MgPtZn (Imma, orthorhombic) was studied in SevenNet-l3i5 (machine-learned potential), where its lowest ω_opt(Γ) (< 0 if imaginary) equals 36.94 cm-1.

Within rev-vdW-DF2, CdPbTeSe (P-6m2, hexagonal) is found to have an E_f of -0.26 eV per atom.

Within PET-OMat-S+D3(BJ) (machine-learned potential), Ga₃AlN₄ (Cm, monoclinic) is found to have a mean atomic volume of 11.2 Å3/atom.

Within r²SCAN, KSrZrNbO₆ (P4/nmm, tetragonal) is found to have an E_f of -3.21 eV per atom.

Ga₂AlAs₃ (Imm2, orthorhombic) (-1% biaxial strain in the (001) plane) was studied in PET-OMAD-S+D3(BJ) (machine-learned potential) (remark: without LO-TO splitting), where its highest-frequency Γ mode without LO–TO splitting equals 367 cm-1.

GaScN₂ (P-4m2, tetragonal) was studied in LDA (remark: doubtful: it includes the strain energy of another functional's geometry), where its E_f equals -1.26 eV per atom.

Within r²SCAN+D3(BJ), ScIn2P2As (P-6m2) is found to have an a of 4.417 Å, a unit-cell parameter c of 9.803 Å, a mass density of 4.125 g cm⁻³ and a ⟨dNN⟩ of 2.551 Å.

Within rev-vdW-DF2, WRe₃O₁₂ (Pmm2, orthorhombic) (remark: doubtful) is found to have an electronic DOS in a window of about ±0.4 eV centered on the Fermi energy of 0.349 states/eV per atom.

TiTaSi₄ (Amm2, orthorhombic) (-0.5% uniaxial strain along [010]) was studied in GGA-PBEsol, where its electronic DOS in a window of about ±0.2 eV centered on the Fermi energy equals 0.433 states/eV per atom, its ΔE vs. the undeformed cell equals 0.228 meV per atom and its uniaxial stress (tension positive) equals -1.025 GPa.

Within PET-OMat-S (machine-learned potential), C16 Zr₂Fe is found to have a mean atomic volume of 18.7 Å3/atom. Experimentally, it has a volume of 19.01 Å³/atom (diffraction).

SiGe (R-3m, rhombohedral) was studied in GGA-PBEsol, where its calculated minimum direct band gap equals 0.639 eV.

Nb₂WMoO₈ (Pmmm, orthorhombic) was studied in PET-OMat-S (machine-learned potential) (remark: doubtful: it relaxed to a cell whose proportions differ from the given one's by over 8%; without LO-TO splitting), where its highest-frequency Γ mode without LO–TO splitting equals 634 cm-1.

Within GGA-PBEsol, SnGe₃ (P-3m1, trigonal) (+1.6% biaxial strain in the (0001) plane) (remark: without LO-TO splitting) is found to have a highest-frequency Γ mode without LO–TO splitting of 264 cm-1.

Within GGA-PBEsol, LaB₆ (Pm-3m, cubic) is found to have a mean atomic volume of 10.1 Å3/atom. When it is measured, the volume is 10.26 Å³/atom (diffraction).

Within GGA-PBEsol, HgCdSTe (P3m1) is found to have a mean atomic volume of 29.6 Å3/atom.

Within LDA, SnSiO₄ (C222₁, orthorhombic) (+2.4% uniaxial strain along [100]) is found to have a calculated band gap of 2.77 eV.